| Compound | Symmetry | Case | Theory | Remark | Result | observed |
|---|---|---|---|---|---|---|
| BaSrCo₄P₈ | P4/mmm | +1% isotropic strain within the (001) plane | PBEsol | doubtful | energy relative to the unstrained cell 2.134 meV/atom | - |
| Hf2Sn3Te10 | P-3m1 | - | rev-vdW-DF2 | - | volume 31.3 Å³ per atom | - |
| TiRuRhAl | F-43m | +2.4% biaxial strain in the (110) plane, other dimensions held | HSE06 | doubtful | calculated band gap 0.34 eV | - |
| MgIn₂Se₄ | P4̄2m | - | HSE06 | - | energy of formation -0.89 eV per atom | - |
| LaSc₃S₆ | Imm2 | - | PBEsol | - | energy of formation -1.91 eV per atom | - |
| CsCl-type ScP | - | - | WC | - | volume 17.0 Å³ per atom | ScP (Fm-3m): volume 18.74 Å³/atom (diffraction) |
| MnNi₅Ga₆ | Immm | +1% isotropic strain within the (001) plane | PBEsol | not the ground state | longest distance from Ga to its first shell of neighbours 3.089 Å; strain normal to the (001) plane -0.957 % | - |
| Pt₁₀CdIn | Cmmm | under biaxial strain of +1.6% in the (001) plane, other dimensions fixed | PBEsol | - | density of states within about 0.4 eV of the Fermi level 0.895 states/eV per atom; energy relative to the unstrained cell 12.00 meV/atom; mean in-plane stress, positive in tension 7.437 GPa | - |